Computed values

crystal  symmetry  case  theory  remark  result  observed
HfSSe  No. 156  point defect Ta(Hf), 1 in 9  PET-OMat-S+D3(BJ) (machine-learned potential)  -  substitution energy 1.90 eV  -
YGaAl2N4  No. 12  (010) face, 7.7 Å film  HSE06  -  theoretical band gap 0.69 eV  -
ordered Ta0.5Nb0.5C  No. 164  point defect Bi(Nb), 1 in 8  PBE  -  substitution energy 6.38 eV  -
TiTaW  Imma  neutral W-on-Ta antisite, 36-atom cell, from the pure elements  PBEsol  -  defect formation energy 0.43 eV  -
Ni2CuAl3  Cmmm  -  RPBE  -  density of states within about 0.4 eV of the Fermi level 0.301 states/eV per atom  -
cubic Ag2O  No. 224  -  PBE  -  volume 18.7 Å³ per atom  volume 17.98 Å³/atom (diffraction)
ordered Hf0.5Ti0.5Si2  No. 22  -  PET-MAD-S 1.6 (machine-learned potential)  -  volume 15.1 Å³ per atom  -
rock-salt PbTe  Fm-3m  neutral Li interstitial, 32-atom cell, Pb-rich  PET-OMat-S (machine-learned potential)  -  defect formation energy -0.75 eV  -
ordered Mg0.5Zn0.5O  No. 123  (110) face, 6.4 Å film  PBE  -  theoretical smallest direct gap 2.475 eV  Mg0.5Zn0.5O (alloy, P63mc): band gap 4.5 eV (film)
Ni2CuSn  No. 40  (100) face, 4.2 Å film  PBE  doubtful  density of states within about 0.2 eV of the Fermi level 0.636 states/eV per atom  -
CrO2  -  (100) film, about 9 Å thick  PBE  -  work function 5.98 eV  -
GaAlBAs3  No. 156  (11-20) face, 3.8 Å film  HSE06@PBE  -  electron affinity 3.56 eV  -
ordered Ge1.5SnSi0.5N4  No. 6  point defect V(Ge)^0 (site 3 of 3), 28-atom cell, from the pure elements  PBEsol  -  defect formation energy 9.19 eV  -
NbWSe2Te2  No. 156  point defect P(Se) (next to 3 Nb), 1 in 8  PBE+D3(BJ)  -  density of states within about 0.4 eV of the Fermi level 0.433 states/eV per atom  -
zinc-blende AlAs  No. 216  (110) face, 6.0 Å film  PBE  -  electron affinity 5.02 eV  AlAs (F-43m): electron affinity 3.5 eV (approximate value)
MoAs2  No. 12  -  MACE-MPA-0 (machine-learned potential)  -  volume 17.1 Å³ per atom  MoAs2 (C2): volume 16.77 Å³/atom (diffraction)
SnGe2SeTe2  Cm  (010) surface, 8.3 Å film  r2SCAN  -  theoretical band gap 0.77 eV  -
BeSiP2  No. 160  point defect P(i)^0, 52-atom cell  PBEsol  -  largest shift of a host atom 0.187 Å  -
CsRbPdBr3Cl3  C2  -  r2SCAN  -  mean distance from Cl to its nearest neighbour 2.343 Å; mean distance from Br to its nearest neighbour 2.486 Å  -
NbW2CN2  No. 5  (100) face, 9.1 Å film  PET-OMAD-S (machine-learned potential)  -  surface energy 3.11 J/m²  -
hexagonal CrSi2  -  point defect V(Si)^0, 27-atom cell  PBEsol  -  mean outward shift of the defect site's first shell of neighbours -0.048 Å; largest shift of a host atom 0.206 Å  -
Si5C2Ge3  Cm  neutral C vacancy (site 1 of 2), 30-atom cell, from the pure elements  SevenNet-l3i5 (machine-learned potential)  doubtful: it relaxed to a cell whose proportions differ from the given one's by over 8%  defect formation energy 1.47 eV  -
ferroelectric LiNbO3  -  (11-20) face, 5.2 Å film  LDA  -  theoretical band gap 3.42 eV  bulk LiNbO3 (R3c): band gap 4.0 eV (approximate value)
In6Ga2P6AsSb  Cm  -  PBE+D3  doubtful: it includes the strain energy of another functional's geometry  energy of mixing from In8P6AsSb and Ga8P6AsSb in the Cm structure 3.294 meV/atom  -